HoScS3 (R32, #155)
functional: r2SCAN+rVV10
density: 4.45 g/cm³
energy above competing phases: 46 meV/atom

(C4H8O4)Cl2 (P-1)
functional: r2SCAN+D4
net magnetic moment: 0.00 μB/atom

FeCo2Be (Fm-3m)
functional: PBEsol
volume: 9.8 Å³/atom

Li5MgSnBi (R3m, #160)
functional: PBE
net magnetic moment: 0.00 μB/atom

Ag4SnTeSe2 (R-3m)
functional: r2SCAN+rVV10
density: 7.32 g/cm³
energy above competing phases: 80 meV/atom
cohesive energy: 3.14 eV/atom
states at Fermi level: 0.04 per eV per atom

WOCl3 (P42/mnm)
functional: HSE06
calculated least direct gap: 1.00 eV

Hf2Zr3Au3B (P63/mcm)
functional: r2SCAN+rVV10
net magnetic moment: 0.00 μB/atom

Rb2Nb3Cl9 (C2/m)
functional: r2SCAN+rVV10
density: 3.49 g/cm³
energy above competing phases: -26 meV/atom
cohesive energy: 4.25 eV/atom

BeMnSiO4 (P21)
functional: r2SCAN+U
net magnetic moment: 0.00 μB/atom

CaMn4O8 (Cm, #8)
functional: r2SCAN+U
largest atomic moment: 4.15 μB
magnetisation: 1.13 T
lead of parallel spins over the best other order: 6 meV per magnetic atom

CuCr2O4 (Fd-3m)
functional: PBE
bulk modulus: 172 GPa
measured: CuCr2O4 (I41/amd): bulk modulus = 152 GPa (powder, 300 K, diamond-cell X-ray diffraction in helium)

MgSb2O4 (I4/mmm, #139)
functional: r2SCAN+rVV10
net magnetic moment: 0.00 μB/atom

Sr2Ru3RhSi4 (C222, #21)
functional: r2SCAN
bulk modulus: 85 GPa

LaW2Os2B4 (P-4, #81)
functional: PBE
volume: 13.5 Å³/atom

Mn6RuGe (Fm-3m, #225)
functional: r2SCAN
density: 7.45 g/cm³
energy above competing phases: 52 meV/atom
cohesive energy: 3.79 eV/atom
states at Fermi level: 0.63 per eV per atom

BaPdCl4 (I4/mcm)
functional: HSE06
calculated least direct gap: 2.76 eV

Co7Al (Fm-3m)
functional: r2SCAN
density: 8.21 g/cm³
energy above competing phases: 69 meV/atom
cohesive energy: 4.65 eV/atom
states at Fermi level: 0.72 per eV per atom

TaOBr3 (tantalum oxytribromide) (P4_2/mnm, #136)
functional: r2SCAN+rVV10
density: 5.63 g/cm³
energy above competing phases: -8 meV/atom
cohesive energy: 4.78 eV/atom

Au2InSn2 (P6_3mc, #186)
functional: r2SCAN
net magnetic moment: 0.00 μB/atom

RaHfO3 (Pm-3m)
functional: HSE06
calculated band gap: 5.21 eV

CaTa2O6 (calcium metatantalate) (C2/c, #15)
functional: PBE
density: 6.99 g/cm³
energy above competing phases: 88 meV/atom
cohesive energy: 7.03 eV/atom

InVCl2F2 (P4/mmm, #123)
functional: r2SCAN+U
largest atomic moment: 1.52 μB
magnetisation: 0.00 T
lead of parallel spins over the best other order: -21 meV per magnetic atom

Li2CrO2 (Immm, #71)
functional: r2SCAN+rVV10
net magnetic moment: 0.00 μB/atom

LuCr2Ge2 (I4/mmm)
functional: r2SCAN
volume: 17.4 Å³/atom

LiOH (lithium hydroxide) (P4/nmm, #129)
functional: PBE
formation energy: -1.56 eV/atom
measured: formation enthalpy = -484.9 kJ/mol, or -1.675 eV/atom (tetragonal, 298 K)

K2AgH3 (Cmce, #64)
functional: r2SCAN
volume: 18.6 Å³/atom

RbScMo2O8 (P-3m1, #164)
functional: HSE06
calculated least direct gap: 5.20 eV

Gd2CCl2 (P3m1, #156)
functional: r2SCAN+rVV10
density: 5.93 g/cm³
energy above competing phases: 64 meV/atom
cohesive energy: 5.49 eV/atom

Lu3YMg2Cd2 (P-4m2, #115)
functional: r2SCAN
bulk modulus: 56 GPa

Sr(OH)2·2H2O (C2, #5)
functional: r2SCAN+rVV10
volume: 9.0 Å³/atom

Cs2BiSbO4 (C2)
functional: HSE06
calculated least direct gap: 3.30 eV

RbAg2NbS4 (P-1, #2)
functional: r2SCAN+rVV10
formation energy: -0.84 eV/atom